Computed values

| crystal | symmetry | case | method | remark | theoretical band gap [eV] | measured |
|---|---|---|---|---|---|---|
| Tb3AsSe3 | I4132, cubic | - | HSE06 | 4f levels left out | 0.98 | - |
| In2BaTe4 | I422, tetragonal | - | G0W0 with spin-orbit coupling | - | 1.72 | - |
| RhRu | Pmma, orthorhombic | - | r2SCAN | - | 0.00 | - |
| Gd3In5 | Cmcm | - | r2SCAN | - | 0.00 | - |
| Ba12Br5F19 | P-62m, hexagonal | - | r2SCAN | - | 6.05 | - |
| Cu3Ba | R3m, rhombohedral | - | r2SCAN | - | 0.00 | - |
| CuBe2P2N5 | C2221 | - | DD-r2SCANH with spin-orbit coupling | - | 3.80 | - |
| Mo3Sb2O14 | P-1 | - | r2SCAN | - | 1.58 | - |
| Li2GeO6H6 | P-3, trigonal | - | HSE06 | - | 6.47 | - |
| TiZr3Ba8Se2S14 | P4mm, tetragonal | - | vdW-DF3-opt2 | - | 0.24 | - |
| Al3GaTe6 | P1, triclinic | - | HSE06 | - | 1.67 | - |
| AlBeMgCuS4 | Pc, monoclinic | - | HSEsol | - | 4.04 | - |
| GaAlB2O6 | C2/c | - | HSE06 | - | 6.06 | - |
| Ra2SnO4 | I4/mmm | - | HSE06 | - | 3.89 | - |
| Hf4Au3K5O12 | C2/m, monoclinic | - | HSE06 | - | 3.31 | - |
| V8Bi7BaO32 | P1, triclinic | - | HSE06 | - | 1.35 | - |
| Zn2Mg4As3N9 | Cmc21, orthorhombic | - | HSE06 | - | 3.71 | - |
| CdMgSi2As4 | I-4, tetragonal | - | HSE06 | - | 1.89 | - |
| CdAs4 | P21/c | - | HSE06 | - | 0.30 | - |
| tungsten sulfide selenide (WSeS) | R3m, rhombohedral | - | HSE06 | - | 1.70 | WSeS (R3m): optical gap = 1.77 eV (film, 1 layer, 295 K, micro-photoluminescence peak) |
| Hf2As4O13 | P21, monoclinic | start: r²SCAN | GW (G0W0 from r2SCAN) | - | 5.66 | - |
| SbAs3S4F6 | Pbcm, orthorhombic | - | r2SCAN+rVV10 | - | 2.56 | - |
| VBa2KO5 | I4/mcm, tetragonal | - | HSE06 | - | 2.96 | - |
| Al2AgF7 | Imma, orthorhombic | - | HSE06 | - | 4.95 | - |
| PbSb2O6 | P-31m | - | r2SCAN | - | 2.60 | band gap = 3.54 eV (powder, UV-vis diffuse reflectance) |
| Sc2YLaO6 | Pmc21, orthorhombic | - | PBE0 | - | 6.85 | - |
| Pb2Si2O7 | C2, monoclinic | - | G0W0 with spin-orbit coupling | - | 2.80 | - |
| KAgTeS3 | P21/c | - | HSE06 | - | 2.73 | KAgTeS3 (β): band gap = 2.4 eV |
| B2SeS | P2/m, monoclinic | - | HSE06+D3 | - | 2.47 | - |
| K6Ta5V5O28 | Cm | - | HSE06 | - | 3.43 | - |
| Al2AcPrO6 | Fm-3m, cubic | - | HSE06 | 4f levels left out | 4.83 | - |
| Hg3K2S4 | Pbcn, orthorhombic | - | HSE06 | - | 2.68 | - |